formula  space group  system  experiment  method  result
Li2MgI4  I-42m  -  -  r²SCAN+rVV10  maximum thickness-extensional electromechanical coupling k_t² 2.0 %; largest d33 over all crystal orientations 8.9 pC/N; maximum longitudinal piezoelectric constant e33 0.15 C m⁻²; maximum effective transverse piezoelectric coefficient e31,f 0.14 C m⁻²; g33,max 201.2 mV m/N; highest thin-film figure of merit for energy harvesting (e31,f²/ε) 0.5 GPa
Zr5F16  P4/nnc, No. 126  -  -  HSE06  calculated energy gap 1.85 eV
RbAg2Cu2Se2S  Cmcm, No. 63  -  -  PBE  ρ 5.25 g/cm³; decomposition energy (negative if stable) 81 meV per atom; E_coh 2.96 eV per atom; electronic DOS g(EF) 0.30 per eV per atom
RbCuTe  Pmma, No. 51  -  -  HSE06  calculated minimum vertical gap between the valence and conduction bands 1.99 eV
NaPtAg  F-43m, No. 216  -  -  r2SCAN  calculated energy gap 0.00 eV
bismuth sulfide chloride  Pmmn, No. 59  -  BiSCl (Pnma): band gap = 1.89 eV (experimental value quoted from Springer Materials)  HSE06+D3  calculated energy gap 2.17 eV
CaMgAu  I4/mmm, No. 139  -  -  PBEsol  volume per atom 23.4 A^3/atom
MgCuSn3P5  C2, No. 5  -  -  r²SCAN+rVV10  average effective mass of the heavier carrier 0.42 m_0
CaTaN2  P6_3/mmc, No. 194  -  -  r²SCAN, from the optical spectrum  Drude plasma energy ħω_p 5.17 eV
GaZrS3  P-3m1  -  -  r²SCAN+rVV10  ρ 3.82 g/cm³; decomposition energy (negative if stable) 4 meV per atom; E_coh 5.03 eV per atom
YInTe  P4/nmm, No. 129  -  -  r²SCAN+rVV10  ρ 6.59 g/cm³; decomposition energy (negative if stable) 151 meV per atom; E_coh 4.19 eV per atom; electronic DOS g(EF) 0.81 per eV per atom
LiScSe2  Pmmn, No. 59  -  -  r2SCAN  magnetic moment per atom 0.00 μB/atom
Li2AlO2F  P-3m1, No. 164  gap: G0W0  -  the Bethe-Salpeter equation (on r²SCAN's bands, from G0W0's gap)  calculated optical gap (first bright exciton, based on the G₀W₀ band gap) 9.64 eV
TbHo2BiO3  C2/m  temperature: 300  -  Boltzmann equation in r²SCAN  average lattice thermal conductivity at 300 K (r2SCAN) 2.04 W/mK; lattice contribution to the thermal conductivity along the least conducting axis at 300 K, calculated by solving the BTE with the r²SCAN functional 1.50 W/mK; κL anisotropy (max/min) at 300 K from the r²SCAN phonon BTE 1.83; mean fractional phonon linewidth ⟨Γ/ω⟩ at T = 300 K from r²SCAN 3.9 %; Wigner coherence term as a fraction of the total lattice thermal conductivity at 300 K (r2SCAN, Boltzmann transport) 11 %
caesium aluminate  Fd-3m, No. 227  -  -  r2SCAN  heat of formation -2.76 eV per atom
LiBi3S5  C2/m, No. 12  -  -  r²SCAN+rVV10  ρ 6.13 g/cm³; decomposition energy (negative if stable) -2 meV per atom; E_coh 3.38 eV per atom
SbPoI  P3m1, No. 156  -  -  HSE06+D3  heat of formation -0.20 eV per atom
lithium monoarsenide  P2_12_12_1, No. 19  -  LiAs (P21/c): volume = 18.01 Å³/atom (diffraction)  r2SCAN  volume per atom 18.6 A^3/atom
SiTeSe  Cc, No. 9  -  -  r²SCAN+rVV10, averaged at 300 K  average effective mass of holes 0.77 m_0
Sr2CaP2  Cmc2_1, No. 36  -  -  r2SCAN  Fröhlich polaron coupling constant αe of conduction-band electrons 1.34; Fröhlich polaron binding energy for electrons 41.7 meV; hole Fröhlich coupling constant α 1.71; Fröhlich polaron binding energy for holes 53.5 meV; high-frequency dielectric constant ε∞ used in the polaron model 6.35; static dielectric constant ε0 in the Fröhlich polaron model 14.8
α-cuprous aluminum chloride  -  -  -  the Bethe-Salpeter equation (on r²SCAN's bands)  total oscillator strength density of the lowest-lying bright exciton 0.41 per nm³; energy of the lowest singlet exciton relative to the lowest triplet 339.8 meV; first bright exciton's oscillator strength in its most strongly absorbed polarisation 0.6 per nm³; BSE-calculated electron–hole binding energy of the lowest-lying spin-singlet exciton 1.042 eV; energy of the first bright exciton relative to the lowest singlet exciton 0.000 meV
ScWC2  R-3m  -  -  r²SCAN, from the optical spectrum  Drude plasma energy ħω_p 5.19 eV
BeAl2S4  I-4, No. 82  -  -  HSE06  calculated energy gap 3.90 eV
rubidium triborate  P2_12_12_1, No. 19  -  -  DD-r²SCANH with spin-orbit coupling  calculated energy gap 9.96 eV